* Al4PAs2Sb (space group R3m): MACE-MPA-0 (machine-learned potential) average volume per atom 24 Å3/atom
* ThSi2-type yttrium disilicide: HISS average volume per atom 19 Å3/atom; vs experiment: YSi2 (P6/mmm): volume 17.71 Å³/atom (diffraction)